RbAlBP2O8(OH) (P21/c): calculated and measured properties

Volume: calculated: DFT (r2SCAN) 11.9 Å³/atom | measured: 11.83 Å³/atom (295 K, diffraction)